When PbF₃ (Fm3̄m) is calculated with WC, the calculated E_g^dir is 2.377 eV.

We ran r2SCAN-L on LuBa₂AsO₆ (Fm3̄m) and found that its calculated E_g^dir is 3.249 eV.

We ran HSE12s on Ag₂SrSe₂ (I4/mmm) and found that its calculated E_g^dir is 1.383 eV and its median optical excitation energy is 4.811 eV.

When V₂HfBaO₈ (P3̄m1) (+2% biaxial strain in the (10-10) plane, other dimensions held) is calculated with BEEF-vdW, the calculated E_g^dir is 2.955 eV.

We ran LAK on ordered Sn₀.₁Si₀.₉ (Imm2) and found that its calculated E_g^dir is 0.839 eV.

We ran HSE06 on c-boron nitride (+0.8% biaxial strain in the (110) plane) and found that its calculated E_g^dir is 10.27 eV. As measured, BN (hexagonal (layered), P63/mmc) has a smallest direct gap of 6.42 eV (film, 300 K, photocurrent excitation spectroscopy).

We ran HISS on BiLaSr₂O₆ (R3̄) and found that its calculated E_g^dir is 5.273 eV, its polycrystalline shear modulus in the Voigt-Reuss-Hill approximation is 55.36 GPa, its Young's modulus (Voigt–Reuss–Hill average) is 144.0 GPa, its C11 is 224.2 GPa, its C12 is 102.0 GPa and its C13 is 68.80 GPa.

When ordered Sc₀.₅Al₀.₅N (P3m1) is calculated with OFR2, the calculated E_g^dir is 3.346 eV.

When Zn₃Hg₂S₃Te₂ (R3m) is calculated with r2SCAN0, the calculated E_g^dir is 0.724 eV.

When chalcopyrite zinc germanium arsenide (at 2 GPa) is calculated with HISS+SOC, the calculated E_g^dir is 1.612 eV. When ZnGeAs2 (chalcopyrite, I-42d) at ambient pressure is measured, the band gap is 1.15 eV (300 K).

We ran LDA on Al₂GaN₃ (I4/mmm) (at 20 GPa) and found that its calculated E_g^dir is 4.010 eV. In experiments on Al2GaN3 (alloy, P63mc), the band gap is 4.87 eV (film, optical transmittance and reflectance).

When scheelite yttrium niobate is calculated with HSE06, the calculated E_g^dir is 5.746 eV. Experiment gives YNbO4 (C2/c) an optical gap of 4.4 eV (luminescence excitation spectrum).

When ordered GaSb₀.₂As₀.₈ (I4̄m2) is calculated with HSE06, the calculated E_g^dir is 0.919 eV and the m_h* (harmonic average over directions) is 0.122 m₀.

When InCuSiS₄ (I4̄) (-1% biaxial strain in the (001) plane) is calculated with revM06, the calculated E_g^dir is 4.556 eV.

When vacancy-ordered double perovskite rubidium hexachlorostannate (-1% uniaxial strain along [001]) is calculated with LDA, the calculated E_g^dir is 2.230 eV. When unstrained Rb2SnCl6 (Fm-3m) is measured, the optical gap is 4.42 eV (powder, diffuse reflectance).

When wurtzite boron arsenide (P6₃mc) (-3% uniaxial strain along [0001]) is calculated with GFN1-xTB (tight binding), the calculated E_g^dir is 2.409 eV. In the lab, unstrained BAs (zinc blende, F-43m) shows a smallest direct gap of 4.12 eV (300 K, spectroscopic ellipsometry).

We ran HSE06 on TiSiC₂ (P4̄m2) (+2.4% uniaxial strain along [100]) and found that its calculated E_g^dir is 1.764 eV.

When Bi₂GaInMg₄N₈ (Pm) is calculated with optB88-vdW, the calculated E_g^dir is 0.418 eV.

When ScBr₂I (C2/m) is calculated with HSE06, the calculated E_g^dir is 0.634 eV.

When BaSr2CaSe4 (P2/m) (-1% uniaxial strain along [100]) is calculated with r2SCAN, the calculated E_g^dir is 2.478 eV.

We ran HSE06 on InBN₂ (P4̄m2) (+0.75% biaxial strain in the (110) plane) and found that its calculated E_g^dir is 1.888 eV.

When Zn₂Cd₃Se₂Te₃ (R3m) (+1.5% biaxial strain in the (0001) plane) is calculated with r2SCAN, the calculated E_g^dir is 0.851 eV.

We ran HSE06 on ScCsO₂ (P6₃/mmc) (on the lattice of CsLuO2) and found that its calculated E_g^dir is 4.194 eV.

We ran HSE06 on CsC2O2 (C2/m) (+1.2% uniaxial strain along [010]) and found that its calculated E_g^dir is 4.340 eV.